Calculated properties

Task: estimate the rev-vdW-DF2 result for a sheet of H2NiO2 in P-3m1 (3 layers).
Answer: CBM effective mass 0.80 m₀

Q: What does SevenNet-0 (machine-learned potential) give for YSc2N3 in Immm (remark: without LO-TO splitting)?
A: The maximum zone-center phonon frequency (no LO-TO splitting) is 547 cm⁻¹.

Task: estimate the PBE result for the (110) surface of B2 YAu in Pm-3m (10.2 Å film).
Answer: near-Fermi-level density of states (DOS, window half-width ≈ 0.2 eV) 0.797 states/eV per atom

Task: estimate the r²SCAN+rVV10 result for the (001) surface of CoWP in Pnma (6.7 Å film).
Answer: calculated band gap E<sub>g</sub> 0.0 eV

Q: What does PBEsol give for Mg<sub>Ag</sub> (site 3 of 3) in Ag<sub>3</sub>Cu<sub>3</sub>Sn<sub>2</sub> in Pm (1/12 substitution)?
A: The lattice constant a is 4.898 Å, the lattice constant b is 4.433 Å, the c-axis lattice parameter is 5.963 Å, the average distance from the impurity site to the 12 nearest atoms is 2.891 Å and the ΔV<sub>atom</sub>/V<sub>atom</sub> is 0.453 %.

Q: What does r²SCAN+D3(BJ)-ATM give for Mg substituting for Al (next to 2 As and 2 P) in Al2InGaP3As in Cm (1 in 12) (remark: doubtful)?
A: The substitutional energy is 1.2 eV.

Task: estimate the PBEsol result for Zr<sub>Ti</sub> in TiNbCN in R3m (1/7 substitution).
Answer: substitutional energy 0.2 eV

Q: What does PBE+D3 give for the (11-20) surface of PbCdS2 in R-3m (6.0 Å film)?
A: The VBM depth below vacuum is 4.6 eV.

Task: estimate the PBE result for the (110) surface of gamma-TiAl in P4/mmm (6.0 Å thin film).
Answer: γ<sub>surf</sub> 1.7 J/m2

Q: What does PET-MAD-S 1.6 (machine-learned potential) give for Cd<sub>2</sub>Zn<sub>3</sub>Se<sub>4</sub>Te in Imm2?
A: The Hill shear modulus is 21.87 GPa, the aggregate Young's modulus Y (VRH) is 57.53 GPa, the Poisson's ratio ν<sub>H</sub> in the Hill approximation is 0.315, the isotropic aggregate V<sub>P</sub> is 3.846 km/s, the polycrystalline shear wave velocity is 1.997 km/s and the θ<sub>D</sub> from elastic constants is 224.1 K.

Task: estimate the PBE result for the (100) surface of D022 TaPd<sub>3</sub> (5.9 Å thin film).
Answer: γ<sub>surf</sub> 2.1 J/m2

Q: What does HSE06@PBE give for neutral H<sub>i</sub> in CaF<sub>2</sub> in Fm-3m (calculated in a cell of 24 atoms)?
A: The calculated largest spacing between adjacent energy levels near the Fermi level is 5.049 eV, the calculated occupied-unoccupied gap is 5.049 eV, the total magnetic moment per cell is 1 μ_B and the largest atomic spin magnetic moment is 0.258 μ_B.
Experiment gives undoped CaF2 (Fm-3m) a band gap of 12.0 eV.